Compound, Space group, Case, Functional, Volume [Å³ per atom], experiment
monoclinic ZrTiHfS6, Cm, -, MACE-MPA-0+D3(BJ) (machine-learned potential), 21.0, -
CrB-type calcium monosilicide, -, under uniaxial strain of -3% in the [100] direction, DFT (PBEsol), 22.7, unstrained CaSi (Cmcm): volume 24.22 Å³/atom (diffraction)
Mg5Sc3, I4/mmm, -, vdW-DF2, 23.0, -
CsRbMg2Sb2, P4mm, -, PBEsol+D3(BJ), 32.5, -